{"compound": "W2Mo2SSe7", "space_group": "P3m1, No. 156", "system": "-1.6% biaxial strain in the (0001) plane", "method": "GFN1-xTB (tight binding)", "theoretical electronic band gap [eV]": 0.60}
{"compound": "tungsten disulfide (WS2)", "system": "two-dimensional (2D) nanosheet", "method": "GLLB-SC", "theoretical electronic band gap [eV]": 2.60}
{"compound": "Sr2BiAsO6", "space_group": "I4/m", "system": "-3% biaxial strain in the (001) plane", "method": "HSE06@PBE", "theoretical electronic band gap [eV]": 2.90}
{"compound": "Mg3Y2As4", "space_group": "P-43m, No. 215", "system": "+0.75% biaxial strain in the (001) plane", "method": "DFT-PBE", "theoretical electronic band gap [eV]": 1.31}
{"compound": "NaLaZr2O6", "space_group": "Fm-3m, No. 225", "method": "DFT-r2SCAN", "theoretical electronic band gap [eV]": 3.20}
{"compound": "zinc oxide (ZnO)", "system": "-1.5% biaxial strain in the (0001) plane", "method": "PW91", "theoretical electronic band gap [eV]": 0.82, "lab value": "unstrained ZnO (P63mc): band gap = 3.37 eV (powder, 10 K, photoluminescence)"}
{"compound": "WMoS4", "space_group": "P-6m2", "method": "HSE03", "theoretical electronic band gap [eV]": 1.21, "lab value": "WMoS4 (alloy, P63/mmc): band gap = 1.4 eV (photoluminescence at ambient conditions)"}
{"compound": "Mg3Si2GeN6", "space_group": "P31m, No. 157", "method": "DFT-HSE06", "theoretical electronic band gap [eV]": 2.28}